Q: What does DFT-r2SCAN give for a (111)-oriented surface of fcc copper?
A: The work function Φ is 4.9 eV.
As measured, it has a work function of 4.85 eV ((111) face).

Q: What does DFT-PBE give for the (001) surface of tetragonal BaNi2As2 in I4/mmm (no spin)?
A: The work function Φ is 1.3 eV.

Task: estimate the r2SCAN+rVV10 result for the (001) surface of CaTh4Co4 in Pmmn (no spin).
Answer: work function Φ 2.8 eV

Q: What does DFT-PBE give for a (110)-oriented surface of metallic rhodium (Rh) in Fm3̄m?
A: The work function Φ is 4.5 eV.
When the (110) surface of Rh (Fm-3m) is measured, the work function is 4.8 eV ((110) face).